Q: What does HISS give for a 2D sheet of Mo₅S₇SeTe₂?
A: The theoretical largest eigenvalue gap in the neighborhood of the Fermi level is 2.071 eV and the theoretical electronic gap between occupied and empty levels is 2.071 eV.

Q: What does mBEEF give for Co substituting for Si in Cu2SiS3 (space group Cmc21) (25% Co) (remark: doubtful: the moment doesn't fit the electron count, so bands are partly filled on this k-mesh)?
A: The theoretical largest eigenvalue gap in the neighborhood of the Fermi level is 0.512 eV and the theoretical electronic gap between occupied and empty levels is 0.000 eV.
Experimentally, undoped Cu2SiS3 (Cc) has a band gap of 2.56 eV (powder).

Task: estimate the HSE12 result for a K-on-Cs substitution (K_Cs) in Cs₂SnF₆ (space group Fm-3m) (25% K doping).
Answer: theoretical largest eigenvalue gap in the neighborhood of the Fermi level 8.466 eV and theoretical electronic gap between occupied and empty levels 8.466 eV

Task: estimate the HSE06 hybrid DFT result for a neutral P vacancy (site 2 of 3) in In3P2As (space group C2) (36-atom cell).
Answer: theoretical largest eigenvalue gap in the neighborhood of the Fermi level 0.572 eV